Calculated properties

Q: What does r²SCAN give for neutral helium in an interstitial position in CoIrHfSc [F-43m, #216] (32-atom cell)?
A: The electronic density of states near the Fermi level (within about 0.4 eV) is 0.353 states/eV per atom, the spin polarization P close to the Fermi level is 51.77 %, the total spin magnetic moment of the cell is 8.273 μB and the highest spin moment of any atom is 1.500 μB.

Q: What does LDA give for Co2B [I4/mcm, #140]?
A: The electronic density of states near the Fermi level (within about 0.4 eV) is 1.019 states/eV per atom, the spin polarization P close to the Fermi level is -54.77 % and the highest spin moment of any atom is 1.111 μB.
Measurements on it find an ordered moment of 0.764 μB (for Co, saturation magnetization).